- Se3SrTe (space group P212121): r2SCAN+rVV10 shear modulus 21 GPa, Young's modulus 53 GPa
- rhenium technetium carbide Re3TcC2 (space group P-6m2): r2SCAN meta-GGA shear modulus 247 GPa, Young's modulus 616 GPa
- Ge4O12Sr2Te (space group P4/nbm): r2SCAN meta-GGA shear modulus 48 GPa, Young's modulus 127 GPa
- Co-Ni-Cu compound Co8NiCu6 (space group P-3m1): r2SCAN meta-GGA shear modulus 83 GPa, Young's modulus 219 GPa
- copper indium aluminum fluoride CuIn5Al4F30 (space group P-1): r2SCAN+rVV10 shear modulus 39 GPa, Young's modulus 90 GPa
- barium tantalum nitride Ba2TaN3 (space group C2/c): r2SCAN meta-GGA shear modulus 31 GPa, Young's modulus 81 GPa
- KLa2PTe2 (space group P-3m1): r2SCAN+rVV10 shear modulus 24 GPa, Young's modulus 60 GPa
- cesium-intercalated graphite (CsC8) (space group P6222): r2SCAN meta-GGA shear modulus 70 GPa, Young's modulus 172 GPa
- cesium copper tin sulfide Cs2Cu2SnS4 (space group Fddd): r2SCAN+rVV10 shear modulus 8 GPa, Young's modulus 22 GPa
- magnesium zinc scandium oxide Mg29Zn8Sc2O40 (space group Pmm2): r2SCAN meta-GGA shear modulus 117 GPa, Young's modulus 284 GPa
- Cr4C3N (space group P-6m2): r2SCAN meta-GGA shear modulus 285 GPa, Young's modulus 680 GPa
- Mg4O32PbSn3Te2Zn14 (space group C2): r2SCAN meta-GGA shear modulus 64 GPa, Young's modulus 169 GPa
- UV2O7(SeO3) (space group P-1): r2SCAN+rVV10 shear modulus 23 GPa, Young's modulus 58 GPa
- alpha-tin monosulfide (space group Pnma): r2SCAN+rVV10 shear modulus 18 GPa, Young's modulus 46 GPa [measured: shear modulus 23.11 GPa (polycrystal, 97% dense, ultrasonic speeds), Young's modulus 39.6 GPa (ultrasonic pulse echo)]
- Be2MgO8P2 (space group R3): r2SCAN meta-GGA shear modulus 52 GPa, Young's modulus 132 GPa
- Ca2O5SiSr (space group R3m): r2SCAN meta-GGA shear modulus 46 GPa, Young's modulus 121 GPa
- MnSc3AlHf2Nb5O24 (space group P-1): r2SCAN meta-GGA shear modulus 61 GPa, Young's modulus 163 GPa
- indium aluminum antimonide InAl7Sb8 (space group C2): r2SCAN+rVV10 shear modulus 31 GPa, Young's modulus 78 GPa
- boron nitride (space group F-43m): r2SCAN+rVV10 shear modulus 405 GPa, Young's modulus 905 GPa [measured: shear modulus 405 GPa (cubic (c-BN)), Young's modulus 850 GPa (cubic, polycrystal, bulk, 100 nm indent depth, nanoindentation)]
- Ta2VB6 (space group P6/mmm): DFT (PBEsol) shear modulus 227 GPa, Young's modulus 547 GPa
- NaCl-type lanthanum arsenide: r2SCAN meta-GGA shear modulus 44 GPa, Young's modulus 109 GPa
- manganese tungsten oxide Mn3WO6 (space group R-3): r2SCAN meta-GGA shear modulus 47 GPa, Young's modulus 127 GPa
- O5SSi (space group C2/c): r2SCAN meta-GGA shear modulus 79 GPa, Young's modulus 198 GPa
- rubidium aluminum oxide Rb3AlO3 (space group P-1): r2SCAN meta-GGA shear modulus 13 GPa, Young's modulus 36 GPa